formula & symmetry & functional & result & lab value \\
\hline
pyrite-type NiSe$_{2}$ & Pa$\bar{3}$, no. 205 & RPBE & spin magnetic moment of Ni 0.37 μB & - \\
Heusler Ni$_{2}$MnIn & - & r2SCAN+rVV10 & spin magnetic moment of Ni 0.52 μB; spin magnetic moment of Mn 3.82 μB & ordered moment = 0.2 μB (for Ni, 50 K, neutron powder diffraction), ordered moment = 3.7 μB (for Mn, 15 K, XMCD) \\
Heusler Ni$_{2}$HfAl & - & PBE+D3 & spin magnetic moment of Ni 0.00 μB & - \\
monoclinic NiPS$_{3}$ & C2/m, no. 12 & PBE0 & spin magnetic moment of Ni 1.56 μB & ordered moment = 1.05 μB (for Ni, by neutron diffraction) \\